{"compound": "rutile TiO2(100)", "space_group": "P4_2/mnm, no. 136", "system": "7.0 Å thin film", "method": "GGA-PBE", "electron affinity [eV]": 5.7, "experiment": "TiO2 (rutile, P42/mnm): electron affinity = 3.9 eV (approximate)"}
{"compound": "rock-salt SnSe", "space_group": "Fm-3m", "system": "(001) surface, 9.0 Å film", "method": "GGA-PBEsol", "ionisation energy [eV]": 4.1, "experiment": "SnSe (orthorhombic (GeS-type, Pnma)): ionisation energy = 4.92 eV ((100) face, XPS secondary cut-off)"}
{"compound": "ZrHf5C6", "space_group": "C2/m, no. 12", "method": "GGA-PBE", "mean bond length at the C site for 6-fold coordination [angstrom]": 2.329}
{"compound": "C49 TiSi2", "space_group": "Cmcm", "system": "(001) surface, 8.8 Å film", "method": "LDA", "⟨dNN⟩ [angstrom]": 2.447, "film thickness (nucleus to nucleus) [angstrom]": 7.290, "shortest nearest-neighbor distance [angstrom]": 2.348}
{"compound": "Ge3C", "space_group": "P-4m2, no. 115", "system": "Ga at the Ge position (site 2 of 4), 8.33% Ga doping", "method": "GFN1-xTB (tight binding)", "density of states within about 0.4 eV of the Fermi energy [states/eV per atom]": 0.141}
{"compound": "ordered Hf0.5Ti2.5CrN4", "space_group": "I4/mmm, no. 139", "method": "PET-OMat-S (machine-learned potential)", "remark": "not the ground state", "volume [Å³/atom]": 10}
{"compound": "Cu6BrCl5", "space_group": "P31m, no. 157", "method": "GGA-PBE", "hole conductivity effective mass (directional harmonic mean) [mₑ]": 0.829, "excess enthalpy over a mechanical mixture of P63mc CuCl and P63mc CuBr [meV per atom]": 1.922}
{"compound": "In2GaAs3(100)", "space_group": "Imm2, no. 44", "system": "6.3 Å thin film", "method": "GGA-PBEsol", "⟨dNN⟩ [angstrom]": 2.517, "film thickness (nucleus to nucleus) [angstrom]": 4.762, "shortest nearest-neighbor distance [angstrom]": 2.425}